DFT results

Q: What does r²SCAN+rVV10 give for tetradymite (Bi14Te13S8)?
A: The formation energy is -0.33 eV per atom.

Q: What does HSE06 hybrid DFT give for monoclinic Cu16HgCd7Si8S32 in Cm, No. 8?
A: The calculated band gap is 2.19 eV.

Q: What does r2SCAN meta-GGA give for CaBe2N2 in I4/mcm?
A: The density is 2.73 g/cm³, the energy above competing phases is -92 meV/atom and the cohesive energy is 5.13 eV/atom.

Task: estimate the G0W0@r²SCAN (with r²SCAN's spin-orbit coupling added) result for tetragonal Bi3O2S3 in I4/mmm, No. 139.
Answer: calculated least direct gap by G0W0 with spin-orbit coupling 0.55 eV and calculated excess of the least direct gap over the band gap by G0W0 with spin-orbit coupling 0.00 eV

Q: What does r2SCAN meta-GGA give for Sr2ErBiO6 in P21/c?
A: The bulk modulus is 134 GPa.

Q: What does r²SCAN+rVV10 give for K2TeSe3 in P21/c?
A: The magnetic moment is 0.00 μB per atom.

Task: estimate the r2SCAN meta-GGA result for the (103) surface of Y2AgCd in P4/mmm.
Answer: work function 3.43 eV

When SbOF (Pnma) is measured, the volume is 16.62 Å³/atom (diffraction).
Task: estimate the r2SCAN meta-GGA result for L-SbOF in Pnma.
Answer: volume 17.9 Å³ per atom

Q: What does DFT (PBEsol) give for the (311) surface of TaZn3 in Pm-3m?
A: The work function is 4.17 eV.

Task: estimate the r2SCAN meta-GGA result for orthorhombic NbWB2 (0 1 5) in Amm2, No. 38.
Answer: surface energy 3.22 J/m²

Task: estimate the r2SCAN meta-GGA result for orthorhombic Ca2InSn in Amm2, No. 38.
Answer: formation energy -0.69 eV per atom

Q: What does r2SCAN meta-GGA give for the (100) surface of Zr3GaC4 in Pm-3m?
A: The surface energy is 1.38 J/m².

Q: What does r2SCAN meta-GGA give for monoclinic HgCd2O3 in C2/m, No. 12?
A: The electronic permittivity by r2SCAN is 5.69.

Q: What does HSE06 hybrid DFT give for monoclinic zirconium triselenide (ZrSe3) in P21/m, No. 11?
A: The calculated least direct gap is 1.38 eV.

Task: estimate the r²SCAN+rVV10 result for trigonal BaPb3O4 in P-3m1, No. 164.
Answer: density 7.10 g/cm³, energy above competing phases 132 meV/atom and cohesive energy 4.45 eV/atom

Task: estimate the r2SCAN meta-GGA result for the (201) surface of Ti2ReB2 in P4/mbm (remark: on (201), with the saddle 0.76 eV below the gas).
Answer: barrier to splitting gaseous H2O in r2SCAN 0.00 eV

Task: estimate the r2SCAN meta-GGA result for Hf3TiN2 in Pm.
Answer: bulk modulus 201 GPa

Q: What does r2SCAN meta-GGA give for tetragonal Ta4FeP in P4/mcc, No. 124?
A: The elongation of the equilibrium shape is 1.01, the flatness of the equilibrium shape is 1, the share of the equilibrium shape on its main form of face is 38 %, the mean surface energy of the equilibrium shape is 2.47 J/m², the formation energy of a 5 nm particle is -0.078 eV per atom and the sphericity of the equilibrium shape is 0.96.

Task: estimate the r2SCAN meta-GGA result for D022 vanadium trialuminide.
Answer: energy of the cheapest swap of two unlike atoms 3.04 eV

Q: What does r2SCAN meta-GGA give for Fe3P in I-4?
A: The shear modulus is 74 GPa and the Young's modulus is 194 GPa.

Task: estimate the r2SCAN meta-GGA result for a neutral O vacancy in SrZrTeO6 in P312.
Answer: change of the net moment by a vacancy 0.00 μB

Q: What does r²SCAN, against HSE06's band edges give for interstitial H (H_i) in wurtzite zinc sulfide in P63mc, No. 186?
A: The defect's donor level, below the conduction-band bottom is 1.30 eV, the defect's deepest level, from the nearer band edge is 1.30 eV, the defect's acceptor level, above the valence-band top is 2.14 eV and the formation energy of interstitial H⁺ at the valence-band top is 0.38 eV.

Q: What does HSEsol give for cubic AlGe26Te27 in Fm-3m, No. 225?
A: The calculated band gap is 0.00 eV.

Q: What does r2SCAN meta-GGA give for rhombohedral BaHgO2 (01-12) in R-3m, No. 166?
A: The ionization energy is 4.57 eV.